First-principles data

DFT-r2SCAN run on monoclinic Cr2Co4P3 (#6) finished: maximum on-site magnetic moment = 2.67 Bohr magnetons, Js = 0.00 T, Fermi-level spin polarization magnitude = 0.00 %, energy of the lowest non-ferromagnetic order relative to the ferromagnetic state = -9 meV per magnetic atom
r²SCAN+U run on tetragonal LiCoMnO4 (#91) finished: modulus of rigidity = 84 GPa, modulus of elasticity = 214 GPa
r²SCAN+DMFT at 600 K with a fixed double counting run on monoclinic Nb7Fe4Ge2 (#12), double counting: fixed, bands: r2scan, kelvin: 600 finished: magnetic-ion character at the poorer band edge in DMFT, set to 0 if gapless or if a wide band determines the gap = 0.00 %
r²SCAN+rVV10 run on trigonal CoIn2Te4 (#156) finished: density ρ = 6.01 g/cm3, crystal binding energy relative to isolated atoms = 3.14 eV atom⁻¹
the RPA on formation and cohesion (on r²SCAN's orbitals) run on orthorhombic KVO3 (#57) finished: RPA energy of formation ΔEf = -2.41 eV atom⁻¹; vs lab value: formation enthalpy -1170 kJ/mol (orthorhombic)
DFT-r2SCAN run on orthorhombic Sr4CoFeN4 (#62) finished: maximum on-site magnetic moment = 1.97 Bohr magnetons, Js = 0.00 T, energy of the lowest non-ferromagnetic order relative to the ferromagnetic state = -250 meV per magnetic atom
r²SCAN+U run on perovskite RbVF3 finished: mean atomic volume = 14.7 Å³ per atom; vs lab value: volume 14.63 Å³/atom (diffraction)
DFT-r2SCAN run on hexagonal ScAlCO (#186) finished: modulus of rigidity = 128 GPa, modulus of elasticity = 312 GPa
r²SCAN+U run on rhombohedral ZnMnO2 (#166) finished: mean atomic volume = 10.3 Å³ per atom
DFT-r2SCAN run on FePtSi2 (Pmn21) finished: density ρ = 9.41 g/cm3, formation energy with respect to competing phases = 45 meV per atom, crystal binding energy relative to isolated atoms = 5.37 eV atom⁻¹, total DOS at the Fermi energy = 0.22 per eV per atom
r²SCAN+rVV10 run on Pb2SbBr (R-3m), (0001) surface finished: surface energy per unit area = 0.35 J/m²
DFT-r2SCAN run on MnInSi (P21) finished: maximum on-site magnetic moment = 2.87 Bohr magnetons, Js = 0.00 T, Fermi-level spin polarization magnitude = 0.00 %, energy of the lowest non-ferromagnetic order relative to the ferromagnetic state = -24 meV per magnetic atom
DFT-r2SCAN run on cubic Pd3Se4 (#227), (311) surface plane finished: electron work function = 5.44 eV
DFT-r2SCAN run on trigonal CoAl2Si (#165) finished: mean atomic volume = 13.0 Å³ per atom
DFT-HSE06 run on orthorhombic Cs2ScInSn3 (#62) finished: calculated band gap = 1.24 eV
r²SCAN+U run on monoclinic HfMoO4 (#14) finished: calculated band gap = 0.15 eV
DFT-r2SCAN run on tetragonal Co2CuAl3 (#123) finished: B0 = 161 GPa
DFT-r2SCAN run on monoclinic TlGaSe2 (#15) finished: r2SCAN high-frequency relative permittivity = 7.29
DFT-HSE06 run on triclinic Zn7Be5Si6O24 (#1) finished: calculated smallest direct band-gap energy Eg,dir = 5.74 eV, density ρ = 3.86 g/cm3, formation energy with respect to competing phases = 19 meV per atom
r²SCAN+rVV10 run on orthorhombic Pd5As3 (#26) finished: mean atomic volume = 16.2 Å³ per atom
G0W0 from HSE06 with spin-orbit coupling run on hexagonal Ge2Sb2Te5 (P-3m1) finished: E_inv (G0W0, negative for inverted bands) = -0.64 eV, energy margin of the topological classification (G0W0) = 0.64 eV, persistent inversion energy in the single-shot GW approximation = 0.00 eV
r²SCAN+rVV10 run on Cr2WSe5 (P312) finished: density ρ = 6.71 g/cm3, formation energy with respect to competing phases = 49 meV per atom, crystal binding energy relative to isolated atoms = 4.38 eV atom⁻¹, total DOS at the Fermi energy = 0.15 per eV per atom
DFT-r2SCAN run on tetragonal SrFe2As2 (#139) finished: total magnetic moment per atom = 0.00 μB/atom
DFT-r2SCAN run on Fe3PdN (Pm-3m) finished: mean atomic volume = 11.4 Å³ per atom